Computed values

formula & symmetry & case & theory & remark & result & experiment \\
\hline
ZnHgS$_{2}$ & #156 & - & PBEsol & doubtful: the gap is so narrow that the bands may be inverted & electron effective mass 0.05 m_e & - \\
LiGaS2 & P-3m1 & +3% biaxial strain in the (0001) plane & PET-OMAD-S+D3(BJ) (machine-learned potential) & - & energy relative to the unstrained cell 15.30 meV/atom; mean in-plane stress, positive in tension 4.979 GPa & - \\
BaAs$_{2}$ & #191 & using the BaSi$_{2}$ cell parameters & r2SCAN+D3(BJ) & - & density of states within about 0.2 eV of the Fermi level 0.306 states/eV per atom & - \\
hafnium diselenide & - & free-standing 2D crystal, biaxial in-plane strain ε = +2% & PBE+SOC & - & ionization potential 5.43 eV & - \\
Al$_{3}$B$_{5}$As$_{8}$ & #6 & - & r2SCAN+rVV10 & - & density of states within about 0.4 eV of the Fermi level 0.180 states/eV per atom & - \\
MoW$_{3}$Se$_{8}$ & #44 & (010)-plane biaxial strain: +0.8% & PBE+D3(BJ) & - & longest distance from W to its first shell of neighbours 2.541 Å; strain normal to the (010) plane -0.307 % & - \\
HfZrSe4 & P-3m1 & +1% biaxial strain in the (0001) plane & PET-OMAD-S+D3(BJ) (machine-learned potential) & - & volume 22.9 Å³/atom & - \\
MoW$_{2}$HfN$_{4}$ & #164 & - & AM05 & - & density of states within about 0.2 eV of the Fermi level 0.351 states/eV per atom & - \\
t-selenium & - & - & PBE+D3(BJ) & doubtful: it relaxed to a cell whose proportions differ from the given one's by over 8% & theoretical smallest direct gap 0.510 eV & smallest direct gap = 1.95 eV (at an unstated temperature) \\
Ni$_{2}$LuSi$_{2}$ & #139 & - & PBEsol & - & density of states within about 0.2 eV of the Fermi level 0.589 states/eV per atom; Drude plasma energy (mean over directions) 5.183 eV; Drude plasma energy (in the basal plane) 4.615 eV; Drude plasma energy (along c) 6.165 eV; resistivity times mean free path, ρλ (mean over directions) 9.322 10⁻¹⁶ Ω m²; resistivity times mean free path, ρλ (in the basal plane) 11.40 10⁻¹⁶ Ω m² & - \\
cubic perovskite SZO & - & - & LDA & - & bulk modulus 179 GPa & SrZrO3 (Pnma): bulk modulus = 157 GPa (powder, quoted from McKnight et al. and Knight and Bull) \\
HT-LCO & - & +3% biaxial strain in (0001), no Poisson relaxation & HSE06 & - & theoretical band gap 3.97 eV & - \\
InScY$_{2}$N$_{4}$ & #10 & (010)-plane biaxial strain: -0.5% & MACE-MPA-0+D3(BJ) (machine-learned potential) & without LO-TO splitting & highest zone-center phonon 578 cm-1 & - \\
SiC$_{3}$ & #115 & - & rev-vdW-DF2 & - & volume 8.1 Å³/atom & - \\
Zr$_{3}$HfO$_{8}$ & #3 & - & PBE & - & electron effective mass 1.43 m_e & - \\
Ca2MgOsO6 & Fm-3m & - & PBE & - & theoretical band gap 0.00 eV & - \\
Al$_{3}$ScO$_{6}$ & #164 & under an applied pressure of 8 GPa & LDA & - & theoretical band gap 3.99 eV & - \\
RuCoNi2Ge4 & Pm & - & MACE-MPA-0 (machine-learned potential) & - & shear modulus (Hill average) 56.70 GPa; Young's modulus (Hill average) 149.7 GPa; Poisson's ratio (Hill average) 0.320; longitudinal speed of sound in a polycrystal 5.051 km/s; transverse speed of sound in a polycrystal 2.600 km/s; elastic Debye temperature 359.2 K & - \\
rutile hafnia & - & - & HSE06 & - & theoretical smallest direct gap 5.523 eV & HfO2 (monoclinic, P21/c): smallest direct gap = 5.61 eV (powder, 300 K, diffuse reflectance) \\
cubic LaAlO3 & Pm-3m & +2% uniaxial strain along [110], other dimensions held & PBE+D4 & - & hole mass (harmonic mean over directions) 0.871 m_e & - \\
KNbO3 & Pm-3m & - & MACE-MPA-0+D3(BJ) (machine-learned potential) & - & formation energy -2.65 eV/atom & KNbO3 (orthorhombic perovskite, Amm2): formation enthalpy = -1336 kJ/mol (powder, 298 K, oxide melt solution calorimetry with thermochemical cycle) \\
Ni$_{3}$Ir & #25 & - & PBEsol & doubtful & magnetic moment 0.58 μB/atom & - \\
WZrS$_{8}$ & #89 & - & PET-OMat-S (machine-learned potential) & - & elastic constant C44 41.07 GPa & - \\
AgNb & #65 & - & PBE+rVV10L & - & theoretical band gap 0.00 eV & - \\
Pt$_{3}$SSe$_{5}$ & #156 & (0001)-plane biaxial strain: +2% & rVV10 & - & density of states within about 0.2 eV of the Fermi level 0.216 states/eV per atom & - \\
TiSi$_{2}$O$_{6}$ & #5 & (001)-plane biaxial strain: +1.6% & r2SCAN & - & theoretical smallest direct gap 4.757 eV & - \\
Hf$_{2}$SrBaO$_{6}$ & #225 & - & SevenNet-l3i5 (machine-learned potential) & - & bulk modulus 161 GPa & - \\
Hg2MgSTe2 & Imm2 & +1% uniaxial strain along [100] & HSE03 & - & theoretical band gap 0.57 eV & - \\
Re2Se3Te & P3m1 & - & PET-OMat-S (machine-learned potential) & doubtful: it includes the strain energy of another functional's geometry & formation energy -0.02 eV/atom & - \\
indium phosphide & - & (001)-plane biaxial strain: -1% & rev-vdW-DF2 & - & lowest optical phonon at the zone centre (negative if imaginary) 291.5 cm⁻¹ & - \\
GaIn$_{3}$N$_{3}$As & #6 & -1.2% [100] uniaxial strain & PET-MAD-S 1.6 (machine-learned potential) & - & energy relative to the unstrained cell 1.265 meV/atom; uniaxial stress, positive in tension -2.033 GPa & - \\
cadmium iodide & - & free-standing 2D crystal, biaxial in-plane strain ε = -1% & LDA & doubtful & hole mass (harmonic mean over directions) 0.590 m_e & - \\